Computed values

Within DFT-LDA, GeF2 (germanium(II) fluoride) (Fm-3m, No. 225) (remark: doubtful: it includes the strain energy of another functional's geometry) is found to have an enthalpy of formation of -2.08 eV per atom. When GeF2 (P212121) is measured, the formation enthalpy is -157.35 kcal/mol (298 K).
Within TPSS, ordered Al0.5In0.5N (R-3m, No. 166) (remark: doubtful) is found to have a directionally averaged hole effective mass (harmonic mean) of 0.698 m0.
Within WC, AgAu2Sn (F-43m, No. 216) is found to have an electronic DOS in a window of about ±0.2 eV centered on the Fermi energy of 0.266 states/eV per atom and an average Fermi velocity of 9.259 10⁵ m/s.
PtNi2Si6 (P-3m1, No. 164) was studied in revPBE, where its electronic DOS in a window of about ±0.2 eV centered on the Fermi energy equals 0.310 states/eV per atom.
WMo3Se8 (Pm) was studied in r²SCAN+D3(BJ), where its crystal density equals 7.272 g cm⁻³, its avg. NN distance rNN equals 2.536 Å, its lattice parameter a equals 5.923 Å, its b-axis lattice constant equals 3.296 Å, its cell parameter along the c axis equals 12.94 Å and its conventional unit cell angle β equals 94.13 deg.
Within MACE-MPA-0 (machine-learned potential), MnFe (P4/mmm, No. 123) (uniaxially strained by +1.6% along [001]) is found to have a lowest ω_opt(Γ) (< 0 if imaginary) of 79.00 cm-1.
TaPtGe (P4/nmm, No. 129) was studied in LAK, where its electronic DOS in a window of about ±0.2 eV centered on the Fermi energy equals 0.642 states/eV per atom.
Within MACE-MPA-0+D3(BJ) (machine-learned potential), CdTiO2Cl2 (Pmm2) is found to have a V/N of 18.5 Å^3/atom.
Within DFT (PBE), LaInSb (I4_1md, No. 109) (with the lattice vectors of LaInBi) is found to have a theoretical energy band gap of 0.00 eV.
Within DFT (PBEsol), Pt3NiGe2Si2 (Pm, No. 6) (-3% biaxial strain parallel to (001)) is found to have an electronic DOS in a window of about ±0.2 eV centered on the Fermi energy of 0.308 states/eV per atom, a strain-induced change in total energy of 24.44 meV/atom and an avg. in-plane stress (+ = tension) of -8.640 GPa.
Within PET-OMat-S (machine-learned potential), In2GaSbAs2 (Cm, No. 8) is found to have a lowest ω_opt(Γ) (< 0 if imaginary) of 46.25 cm-1.
Within GW (G0W0@PBE), ZrO2 (zirconium oxide) (P4_2/nmc, No. 137) (under uniaxial strain of -2.25% in the [110] direction, other dimensions fixed) is found to have a theoretical energy band gap of 5.58 eV. Experiment gives unstrained ZrO2 (tetragonal, P42/nmc) a band gap of 5.8 eV.
Within DFT (r2SCAN), calcite-type ferric borate (without spin polarization) is found to have a V/N of 7.9 Å^3/atom. When FeBO3 (R-3c) is measured, the volume is 8.95 Å³/atom (diffraction).
57R-carborundum was studied in DFT (r2SCAN) (remark: doubtful: it includes the strain energy of another functional's geometry), where its enthalpy of formation equals -0.36 eV per atom. In the lab, SiC (phase not stated) shows a formation enthalpy of -65.3 kJ/mol (298 K, marked uncertain).
Within PET-OMat-S (machine-learned potential), an atomically thin sheet of AlN (aluminium nitride) (remark: without LO-TO splitting) is found to have a maximum zone-center phonon frequency (no LO-TO splitting) of 858 cm-1.
Within DFT (r2SCAN), NbWO5 (I4mm, No. 107) is found to have an electronic DOS in a window of about ±0.2 eV centered on the Fermi energy of 0.270 states/eV per atom.